rhombohedral MgFeF6 (magnesium iron fluoride) (R-3, no. 148) | CHGNet 0.3.0 (machine-learned potential) | lowest optical phonon at the zone centre (negative if imaginary): 48.94 cm⁻¹
monoclinic Sc-Mo-Al-Ga compound Sc2MoAl2Ga (C2/m, no. 12) | SCAN (remark: doubtful: it includes the strain energy of another functional's geometry) | energy of mixing from Sc2MoAl3 and Sc2MoGa3 in the R-3m structure: -16.09 meV/atom
orthorhombic CaPtPb2O6 (calcium platinum lead oxide) (Cmmm, no. 65), under uniaxial strain of +4.5% in the [100] direction, other dimensions fixed | LAK (remark: doubtful: the average over energy may be far from the value at the Fermi level itself, and can even change the other way) | density of states within about 0.2 eV of the Fermi level: 0.198 states/eV per atom
cubic Mg-Pt-Cu compound MgPtCu4 (F-43m, no. 216) | DFT (PBEsol) (remark: without LO-TO splitting) | top optical phonon: 362 cm-1
Cd2Zn3S3Se2 (R3m) | DFT-LDA | mean electron mass: 0.09 m_e
cubic Sc-Ag-Zn compound ScAgZn2 (Fm-3m, no. 225) | DFT (PBEsol) | phonon-limited resistivity at 300 K: 21.0 μΩ cm
rhombohedral Cd5Sn3Se8 (cadmium tin selenide) (R-3m, no. 166), -3% equibiaxial strain in (0001) | r2SCAN meta-GGA | density of states within about 0.4 eV of the Fermi level: 0.136 states/eV per atom | energy relative to the unstrained cell: 13.86 meV/atom | mean in-plane stress, positive in tension: -3.103 GPa
orthorhombic Ca-Au compound CaAu2 (Imma, no. 74) | DFT (PBEsol) | density of states within about 0.2 eV of the Fermi level: 0.318 states/eV per atom
Ba3V2O8 (R-3m), at 8 GPa | B1WC | calculated smallest direct gap: 5.535 eV; vs measured: Ba3V2O8 (rhombohedral, R-3m) at ambient pressure: optical gap = 4.0 eV (fundamental absorption boundary, optical absorption)
monoclinic NaNO2 (C2, no. 5) | DD-r²SCANH | calculated band gap: 7.08 eV; vs measured: NaNO2 (Imm2): optical gap = 3.14 eV (293.15 K, optical absorption edge)
orthorhombic Lu-Au-In compound LuAu4In (Cmmm, no. 65) | HSE06 hybrid DFT | energy of formation: -0.54 eV/atom
tetragonal PbF2 (lead fluoride) (P4_2/mnm, no. 136) | DFT (PBEsol) | volume: 20.2 Å³/atom; vs measured: PbF2 (Fm-3m): volume = 17.38 Å³/atom (diffraction)
triclinic PbHfSe3 (lead hafnium selenide) (P-1, no. 2) | HSE06 hybrid DFT (remark: without LO-TO splitting) | top optical phonon: 218 cm-1
rhombohedral KLuO2 (potassium lutetium oxide) (R3m, no. 160) | PET-OMat-S (machine-learned potential) (remark: without LO-TO splitting) | top optical phonon: 485 cm-1
BaTiTa2O8 (C2/m) | DFT (PBEsol) | energy of formation: -2.92 eV/atom
orthorhombic Ga3AlPAs3 (Amm2, no. 38), -0.75% equibiaxial strain in (001) | LAK (remark: doubtful: the cell may not be fully relaxed) | calculated band gap: 1.58 eV
rhombohedral Ba3Sc4O9 (barium scandium oxide) (R-3, no. 148), +1.5% equibiaxial strain in (11-20) | r2SCAN meta-GGA (remark: without LO-TO splitting) | top optical phonon: 703 cm-1
monoclinic BaAu2SnO2Se2 (C2, no. 5) | r2SCAN meta-GGA | calculated smallest direct gap: 2.026 eV
monoclinic MnFeAuC (manganese iron gold carbide) (P2/m, no. 10) | r²SCAN+rVV10 (remark: doubtful: it includes the strain energy of another functional's geometry) | energy of formation: 0.01 eV/atom
orthorhombic YAl2GaN4 (yttrium aluminum gallium nitride) (Pmm2, no. 25) | DFT (PBEsol) | transverse speed of sound in a polycrystal: 3.680 km/s | elastic Debye temperature: 532.9 K
hexagonal W-Co compound WCo5 (P-62m, no. 189) | mBEEF | net moment: 0.99 μB/atom
orthorhombic Pd-Ni-Au-In compound PdNiAuIn (Pmmm, no. 47), -2% equibiaxial strain in (001) | DFT (PBEsol) (remark: without LO-TO splitting) | top optical phonon: 217 cm-1
cubic CdO (cadmium oxide) (Fm-3m, no. 225), +1.6% biaxial (001) strain at constant perpendicular cell length | HSE06 hybrid DFT | energy relative to the unstrained cell: 6.234 meV/atom | mean in-plane stress, positive in tension: 4.582 GPa
cubic CsPN2 (Fd-3m, no. 227) | HSE06+BSE | refractive index at 589 nm with excitons: 2.288